{"compound": "CaBa2Br6", "space_group": "R-3m", "method": "SOGGA", "electron band mass [m₀]": 0.91}
{"compound": "orthorhombic Ba2Ag3Ga", "space_group": "Pmm2", "method": "r²SCAN", "average volume per atom [Å3/atom]": 29}
{"compound": "orthorhombic Y2ZnSi2", "space_group": "Immm", "method": "PBEsol", "lowest zone-center optical phonon frequency (negative if imaginary) [cm^-1]": 89.32, "electron-phonon interaction constant lambda": 0.573, "mean free path le of conduction electrons at 300 K [nm]": 3.685}
{"compound": "monoclinic NaH2N", "space_group": "P21/m", "method": "SG4", "average volume per atom [Å3/atom]": 9, "observed": "NaH2N (Fddd): volume = 11.79 Å³/atom (diffraction)"}
{"compound": "tetragonal ordered Ga0.25Al0.75P0.5Sb0.5", "space_group": "P-4m2", "method": "PET-OMat-S (machine-learned potential)", "average volume per atom [Å3/atom]": 25}
{"compound": "tetragonal Cs2CuAgPo2", "space_group": "P-4m2", "method": "PET-MAD-S 1.6 (machine-learned potential)", "average volume per atom [Å3/atom]": 36}
{"compound": "cubic Sr6SnSiNF", "space_group": "F-43m", "method": "PBEsol", "longitudinal sound speed in the polycrystalline material [km/s]": 4.462, "speed of sound (shear waves, polycrystal) [km/s]": 2.776, "Debye temperature derived from elastic moduli [K]": 305.0}
{"compound": "TiRh2Ge2", "space_group": "I4/mmm", "system": "+3% biaxial strain in the (001) plane", "method": "PET-OMat-S (machine-learned potential)", "remark": "without LO-TO splitting", "highest optical phonon frequency at Γ [cm^-1]": 313}
{"compound": "hexagonal Zn2Y", "space_group": "P6/mmm", "method": "r²SCAN", "product of resistivity and electron mean free path in the ab plane [10⁻¹⁶ Ω m²]": 15.07, "c-axis resistivity scaling figure of merit (ρ0λ) [10⁻¹⁶ Ω m²]": 7.226}
{"compound": "tetragonal Ag2ZnPbTe4", "space_group": "I-42m", "system": "P = 1 GPa", "method": "r²SCAN", "remark": "without LO-TO splitting", "highest optical phonon frequency at Γ [cm^-1]": 185}
{"compound": "monoclinic Cd3Hg3Se2Te4", "space_group": "Cm", "system": "[010] axis strained uniaxially by +2.4%", "method": "r²SCAN+rVV10", "E(ε) − E(0) [meV per atom]": 2.102, "tension-positive uniaxial stress [GPa]": 0.850}
{"compound": "ScTiCu4In2", "space_group": "P4/mmm", "method": "HSEsol", "density of states within about 0.2 eV of the Fermi energy [states/eV per atom]": 0.231}
{"compound": "hexagonal TiPtGe", "space_group": "P63/mmc", "method": "PBEsol", "average volume per atom [Å3/atom]": 15}
{"compound": "trigonal HfPt2O6", "space_group": "P-31m", "method": "r²SCAN", "lowest zone-center optical phonon frequency (negative if imaginary) [cm^-1]": 156.9, "direction-averaged optical dielectric constant": 6.997, "static refractive index n(0) averaged over directions": 2.645, "extraordinary minus ordinary refractive index": -0.308}
{"compound": "tetragonal Mn2AlPb", "space_group": "I4mm", "method": "OFR2", "theoretical band-gap energy [eV]": 0.0}
{"compound": "rhombohedral KNa2Au3SbP", "space_group": "R3m", "method": "r²SCAN", "lowest zone-center optical phonon frequency (negative if imaginary) [cm^-1]": 35.47}
{"compound": "Li2InAlSeS3", "space_group": "P1", "method": "LDA", "average volume per atom [Å3/atom]": 21}
{"compound": "rhombohedral CaSiF6", "space_group": "R-3", "method": "PET-MAD-S 1.6 (machine-learned potential)", "lowest zone-center optical phonon frequency (negative if imaginary) [cm^-1]": 97.10}
{"compound": "B2 MnPd", "space_group": "Pm-3m", "system": "strained +1.8% in shear between [110] and [001]", "method": "PBEsol", "remark": "not the ground state", "density of states within about 0.2 eV of the Fermi energy [states/eV per atom]": 0.585, "spin polarization near the Fermi level [%]": -54.94, "largest atomic spin magnetic moment [μB]": 3.942, "E(ε) − E(0) [meV per atom]": 1.403, "shearing stress (τ) [GPa]": 1.704, "observed": "unstrained MnPd (CuAuI type, P4/mmm): ordered moment = 4.4 μB (for Mn, 298 K, neutron diffraction)"}
{"compound": "tetragonal CoIrNi4Cu2", "space_group": "I4/mmm", "method": "HSE06", "formation energy [eV/atom]": 0.0}
{"compound": "rhombohedral AlNiF6", "space_group": "R-3", "method": "HSE06", "average volume per atom [Å3/atom]": 11}
{"compound": "tetragonal K2NbRuO6", "space_group": "P4/mmm", "method": "r²SCAN+SOC", "density of states within about 0.2 eV of the Fermi energy [states/eV per atom]": 0.231, "largest atomic spin magnetic moment [μB]": 1.734, "largest orbital moment magnitude on any atom [μB]": 0.028}
{"compound": "tetragonal PtPdSn4", "space_group": "P4/mmm", "method": "HSE06", "formation energy [eV/atom]": -0.5}
{"compound": "cubic ScAgCd2", "space_group": "Fm-3m", "system": "(111) biaxial strain, ε∥ = +1.6%, ε⊥ = 0", "method": "HSE06", "density of states within about 0.2 eV of the Fermi energy [states/eV per atom]": 0.420, "Fermi velocity averaged over the Fermi surface [10⁵ m/s]": 6.511, "E(ε) − E(0) [meV per atom]": 5.558, "average in-plane stress (σxx + σyy)/2 (tensile > 0) [GPa]": 2.688}
{"compound": "orthorhombic BS", "space_group": "Fmm2", "method": "DD-r²SCANH", "theoretical band-gap energy [eV]": 3.5, "observed": "BS (rhombohedral (r-BS), R-3m): optical gap = 3.1 eV (powder, absorption onset at 400 nm, p-type, UV-vis absorption)"}
{"compound": "tetragonal LaCuSn3", "space_group": "I4mm", "method": "LDA", "density of states within about 0.2 eV of the Fermi energy [states/eV per atom]": 0.462}
{"compound": "monoclinic P2Se", "space_group": "P21/m", "method": "PET-OMat-S+D3(BJ) (machine-learned potential)", "shear modulus (VRH average) [GPa]": 30.23, "modulus of elasticity (Hill average) [GPa]": 70.86, "Poisson's ratio (Hill)": 0.172}
{"compound": "tetragonal RhPt", "space_group": "P4/nmm", "method": "PET-OMAD-S (machine-learned potential)", "remark": "without LO-TO splitting", "highest optical phonon frequency at Γ [cm^-1]": 240}
{"compound": "tetragonal Pt3Cu", "space_group": "P4/mmm", "method": "AM05", "density of states within about 0.4 eV of the Fermi energy [states/eV per atom]": 1.245}
{"compound": "orthorhombic LuRhPtAu", "space_group": "Pmmm", "system": "constrained to the ScRhPtAu lattice", "method": "r²SCAN", "lowest zone-center optical phonon frequency (negative if imaginary) [cm^-1]": 110.8}
{"compound": "tetragonal ordered CsO4I0.5Br0.5", "space_group": "I-4m2", "system": "(001)-plane biaxial strain: +1.5%", "method": "PBEsol", "theoretical minimum direct band gap [eV]": 2.531}
{"compound": "tetragonal CaSn2S3", "space_group": "I4/mmm", "method": "LDA", "formation energy [eV/atom]": -1.1}